Computed values

1. TiNi in No. 65, without spin polarization: r2SCAN heat of formation -0.35 eV/atom; vs measured: TiNi (phase not stated): formation enthalpy = -67.8 kJ/mol (298 K)
2. Ga$_{2}$GeTe in No. 122, start: r²SCAN: GW (G0W0@r2SCAN) calculated electronic band gap 0.98 eV
3. LaAgSb$_{2}$ in No. 129: r2SCAN+rVV10 cell volume per atom 26.4 Å^3/atom
4. Sc2RhGa in Fm-3m: r2SCAN cell volume per atom 17.7 Å^3/atom
5. Mg$_{36}$C in No. 164, without spin polarization: r2SCAN density 1.82 g cm⁻³, atomization energy per atom 1.84 eV/atom, DOS at the Fermi level 0.365 per eV per atom
6. olivine-type LiMgPO$_{4}$, pH: 7: a Pourbaix diagram (r2SCAN, with tabulated energies of ions and oxides) Pourbaix decomposition energy at pH 7 and 1.23 V 0.10 eV/atom, dissolved plus gaseous atom fraction on an O- and H-free basis (pH = 7, E = 1.23 V) 100 %, volume of oxygen-bearing solid decomposition products relative to the original volume at 1.23 V and pH 7 0.0
7. YPtSb in F-43m: r2SCAN with spin-orbit coupling signed inversion gap at the r2SCAN level (positive if normal, negative if inverted) 0.34 eV
8. CaMg$_{2}$As$_{2}$ in No. 164: r2SCAN density 3.41 g cm⁻³, energy relative to competing phases -107 meV atom⁻¹, atomization energy per atom 3.39 eV/atom; vs measured: density = 3.4 g/cm³ (Al2CaSi2 type, X-ray density)